VASP (PBEsol with hybrid band edges) gives WS2 with Nb impurities at 10^20.4 cm⁻³, grown at 1000 °C under conditions corresponding to 1 on a scale from anion-poor (0) to anion-rich (1) (remark: in holes, at the solubility limit) a log10 of the doping limit per cm³ of 19.88.
DFT-r2SCAN predicts that orthorhombic RaZnOS (space group Cmcm) has a volume of 20.7 Å³/atom.
DFT-r2SCAN gives hexagonal Mn2CoGe2 (space group P-6m2) a density of 7.13 g/cm³ and a states at Fermi level of 0.413 per eV per atom.
DFT-r2SCAN gives Sr2CeO4 (space group Pbam) a net magnetic moment of 0.00 μB/atom.
In experiments on LaPd2Al3 (P6/mmm), the band gap is 0 eV (a metal, no gap). DFT-r2SCAN predicts that hexagonal LaPd2Al3 (space group P6/mmm) has a calculated band gap of 0.00 eV.
r²SCAN, with faces that a learned potential relaxed and DFT didn't gives triclinic scandium niobate (space group P-1) a formation energy of a 5 nm particle, from slabs that a learned potential relaxed and DFT didn't of -3.157 eV per atom.
r²SCAN+rVV10 gives monoclinic Tl2AlTeI3 (space group P21/c) a density of 5.70 g/cm³, an energy above competing phases of 66 meV/atom and a cohesive energy of 2.82 eV/atom.
As measured, HfGa2 (I41/amd) has a volume of 17.36 Å³/atom (diffraction). DFT-r2SCAN predicts that tetragonal HfGa2 (space group I41/amd) has a volume of 17.2 Å³/atom.
DFT-r2SCAN predicts that tetragonal PaPO (space group P4/nmm) has a density of 9.45 g/cm³, an energy above competing phases of 18 meV/atom, a cohesive energy of 6.68 eV/atom and a states at Fermi level of 0.16 per eV per atom.
VASP (PBEsol with hybrid band edges) gives GaN doped to 10^15 cm⁻³ with magnesium and grown at 920 °C in 10^0 bar of hydrogen with the anion chemical potential a fraction 1 of the way from the anion-poor to the anion-rich limit (remark: hydrogen from H2 or its compound with the anion, whichever gives it the lower chemical potential) an acceptor level of 0.529 eV.
an independent-particle absorption spectrum (r²SCAN+rVV10, shifted to HSE06's gap) predicts that rhombohedral LiBiMgCl6 (space group R3) (gap: HSE06, wavelength: 589, thickness: 500) has a Abbe number of 23.7.
DFT-r2SCAN predicts that tetragonal KNaHgO2 (space group P4/nmm) has a net magnetic moment of 0.00 μB/atom.